Computed values

RPBE predicts that Li2MoO4 (R-3) has a vL of 4.73 km/s, a transverse speed of sound of 2.56 km/s and a ΘD of 345 K.

revPBE+D3 gives wolframite-type zinc tungstate a vL of 5.19 km/s, a transverse speed of sound of 2.54 km/s and a ΘD of 376 K.

In experiments on Cu (Fm-3m), the longitudinal speed of sound is 5.01 km/s (298 K), the transverse speed of sound is 2325 m/s, or 2.325 km/s (298 K, annealed) and the Debye temperature is 343 K (low-temperature value). r²SCAN predicts that Cu (Fm-3m) has a vL of 5.10 km/s, a transverse speed of sound of 2.50 km/s and a ΘD of 363 K.

When Ni (Fm-3m) is measured, the longitudinal speed of sound is 5600 m/s (298 K), the transverse speed of sound is 3000 m/s, or 3 km/s (298 K) and the Debye temperature is 375 K (coarse-grained). r²SCAN+rVV10 predicts that Ni (Fm-3m) has a vL of 6.35 km/s, a transverse speed of sound of 3.47 km/s and a ΘD of 522 K.

Experiment gives Nb3Ir (Pm-3n) a Debye temperature of 377 K (A15). AM05 predicts that Nb3Ir (Pm-3n) has a vL of 5.74 km/s, a transverse speed of sound of 3.06 km/s and a ΘD of 396 K.

When Nd2Zr2O7 (Fd-3m) is measured, the Debye temperature is 514 K (pyrochlore, powder, calorimetric, heat capacity). BLYP gives pyrochlore neodymium zirconate a vL of 6.65 km/s, a transverse speed of sound of 3.75 km/s and a ΘD of 508 K.

In the lab, SrMoO4 (I41/a) shows a longitudinal speed of sound of 5.106 km/s (298 K, Hill average from single-crystal elastic constants, ultrasonic pulse), a transverse speed of sound of 2.83 km/s (298 K, Hill average from single-crystal elastic constants, ultrasonic pulse) and a Debye temperature of 373 K (calorimetric, relaxation calorimetry). optB86b-vdW gives scheelite-type SrMoO4 (I41/a) a vL of 5.03 km/s, a transverse speed of sound of 2.73 km/s and a ΘD of 368 K.

Experimentally, LuH2 (Fm-3m) has a Debye temperature of 361 K. OFR2 predicts that fluorite-type lutetium dihydride has a vL of 4.40 km/s, a transverse speed of sound of 2.62 km/s and a ΘD of 394 K.

When NaF (Fm-3m) is measured, the longitudinal speed of sound is 5.666 km/s (isotropic speed), the transverse speed of sound is 3.34 km/s (rock salt, polycrystal) and the Debye temperature is 492 K (NaCl structure, 298 K, from elastic constants). LDA gives rock-salt sodium fluoride a vL of 6.04 km/s, a transverse speed of sound of 3.51 km/s and a ΘD of 510 K.

When CsBr (Pm-3m) is measured, the longitudinal speed of sound is 2.478 km/s (CsCl type, single crystal, 298 K, Hill average of single-crystal constants, ultrasonic pulse), the transverse speed of sound is 1.408 km/s (CsCl type, single crystal, 298 K, Hill average of single-crystal constants, ultrasonic pulse) and the Debye temperature is 136 K (from elastic constants). LAK gives CsCl-type cesium bromide a vL of 2.73 km/s, a transverse speed of sound of 1.52 km/s and a ΘD of 147 K.

Experiment gives Fe3Si (Fm-3m) a Debye temperature of 501 K (from elastic constants at 0 K). PBE+D3 gives D03 triiron silicide a vL of 6.94 km/s, a transverse speed of sound of 3.79 km/s and a ΘD of 563 K.

In experiments on Ni2NbSn (Fm-3m), the Debye temperature is 206 K (Heusler). vdW-DF2 predicts that L21 Ni2NbSn has a vL of 4.50 km/s, a transverse speed of sound of 1.74 km/s and a ΘD of 221 K.

Experiment gives LiPd2Ge (Fm-3m) a Debye temperature of 244 K (from the heat capacity's T³ term, on a polycrystal). revPBE+D3 predicts that full-Heusler LiPd2Ge has a vL of 4.72 km/s, a transverse speed of sound of 2.12 km/s and a ΘD of 285 K.

In the lab, Ba4Ag3Ge20 (Pm-3n) shows a Debye temperature of 240 K (type-I clathrate, diffraction, single-crystal XRD ADPs). GGA-PBEsol gives Ba4Ag3Ge20 (Pm-3n) a vL of 3.90 km/s, a transverse speed of sound of 1.97 km/s and a ΘD of 229 K.

RPBE predicts that double perovskite barium nickel tungstate has a vL of 5.06 km/s, a transverse speed of sound of 2.78 km/s and a ΘD of 381 K.

In the lab, BeO (P63mc) shows a longitudinal speed of sound of 12.15 km/s (298 K), a transverse speed of sound of 7.411 km/s (wurtzite, 298 K, Hill average of single-crystal elastic constants, ultrasonic pulse) and a Debye temperature of 1173 K (approximate). BLYP predicts that wurtzite BeO (P63mc) has a vL of 11.9 km/s, a transverse speed of sound of 7.34 km/s and a ΘD of 1252 K.